Simulation summary

Task: estimate the DFT (r2SCAN) result for Al2 Ba1 O7 Sb2 in R32.
Answer: shear modulus 25 GPa and Young's modulus 65 GPa

Q: What does r²SCAN+rVV10 give for ordered Ba1.5Ca0.5Ge in Ibam?
A: The shear modulus is 14 GPa and the Young's modulus is 34 GPa.

Q: What does r²SCAN+rVV10 give for Si1 Y2 Zn5 in P2_1/m?
A: The shear modulus is 56 GPa and the Young's modulus is 138 GPa.

Q: What does DFT (r2SCAN) give for Co1 Ir4 in R-3m?
A: The shear modulus is 204 GPa and the Young's modulus is 508 GPa.

Task: estimate the r²SCAN+rVV10 result for B1 Cl15 Li2 Zr6 in I4/mmm.
Answer: shear modulus 26 GPa and Young's modulus 63 GPa

Task: estimate the DFT (r2SCAN) result for GdCo2Ni2B in Cmmm.
Answer: shear modulus 70 GPa and Young's modulus 182 GPa

Q: What does r²SCAN+rVV10 give for Ca1 Ni2 Zn3 in P6/mmm?
A: The shear modulus is 50 GPa and the Young's modulus is 130 GPa.

Task: estimate the DFT (r2SCAN) result for Dy1 Ni5 P2 in Immm.
Answer: shear modulus 77 GPa and Young's modulus 203 GPa

Task: estimate the DFT (r2SCAN) result for C2 O12 P2 Sn4 in P2_1/c.
Answer: shear modulus 17 GPa and Young's modulus 39 GPa

Q: What does DFT (r2SCAN) give for CeNi5B2 in Immm?
A: The shear modulus is 89 GPa and the Young's modulus is 233 GPa.

Q: What does DFT (r2SCAN) give for Cu1 La5 Ni4 O20 Sr5 in P1?
A: The shear modulus is 80 GPa and the Young's modulus is 204 GPa.

Q: What does DFT (r2SCAN) give for Li3SnB5O10 in P-1?
A: The shear modulus is 20 GPa and the Young's modulus is 50 GPa.

Task: estimate the DFT (r2SCAN) result for As1 S1 Y2 in R-3m.
Answer: shear modulus 59 GPa and Young's modulus 144 GPa

Task: estimate the DFT (r2SCAN) result for Ba1 Li8 Pd4 in I4/mmm.
Answer: shear modulus 17 GPa and Young's modulus 44 GPa

Q: What does r²SCAN+rVV10 give for Al1 N3 Si1 Sr1 in Pmn2_1?
A: The shear modulus is 103 GPa and the Young's modulus is 257 GPa.

Q: What does DFT (r2SCAN) give for B2 nickel beryllide?
A: The shear modulus is 71 GPa and the Young's modulus is 190 GPa.
When it is measured, the Young's modulus is 186 GPa.

Q: What does DFT (PBEsol) give for Ca1 Hf3 N4 in P6_3/mmc?
A: The shear modulus is 152 GPa and the Young's modulus is 371 GPa.

Task: estimate the DFT (r2SCAN) result for Fe1 Te2 V1 in P2_1/c.
Answer: shear modulus 12 GPa and Young's modulus 30 GPa

Task: estimate the DFT (r2SCAN) result for Ag4 In3 La1 O32 Se8 in C2/m.
Answer: shear modulus 16 GPa and Young's modulus 42 GPa

Task: estimate the DFT (r2SCAN) result for Hf4 N6 Sr1 in Cmcm.
Answer: shear modulus 117 GPa and Young's modulus 294 GPa

Task: estimate the DFT (r2SCAN) result for Cu16Zn8Sn7RuSe24S8 in P1.
Answer: shear modulus 29 GPa and Young's modulus 75 GPa

Task: estimate the DFT (r2SCAN) result for MgZn3O4 in Pm-3m.
Answer: shear modulus 88 GPa and Young's modulus 229 GPa

Q: What does r²SCAN+U give for Sr8Y3Cu8MnNb4O32 in P1?
A: The shear modulus is 64 GPa and the Young's modulus is 165 GPa.

Q: What does DFT (r2SCAN) give for Ag3 F6 In1 in P2_1/c?
A: The shear modulus is 9 GPa and the Young's modulus is 26 GPa.

Task: estimate the DFT (r2SCAN) result for Pd1 Sc2 in Fd-3m.
Answer: shear modulus 33 GPa and Young's modulus 89 GPa

Task: estimate the r²SCAN+rVV10 result for P4S6 in P21/m.
Answer: shear modulus 7 GPa and Young's modulus 18 GPa

Task: estimate the r²SCAN+rVV10 result for Cd1 Cu2 Se4 Si1 in I-42m.
Answer: shear modulus 26 GPa and Young's modulus 69 GPa

Task: estimate the DFT (r2SCAN) result for Ga20 O48 Sc11 W1 in F222.
Answer: shear modulus 86 GPa and Young's modulus 223 GPa

Task: estimate the r²SCAN+rVV10 result for Ga1 Ge3 Sr3 in Imm2.
Answer: shear modulus 34 GPa and Young's modulus 83 GPa

Task: estimate the r²SCAN+rVV10 result for Ag1 Se1 Y2 in Cmcm.
Answer: shear modulus 34 GPa and Young's modulus 89 GPa

Q: What does DFT (r2SCAN) give for Rh1 Ta5 in Cmmm?
A: The shear modulus is 91 GPa and the Young's modulus is 241 GPa.

Q: What does r²SCAN+rVV10 give for TlLa4Te3 in I4/mmm?
A: The shear modulus is 29 GPa and the Young's modulus is 74 GPa.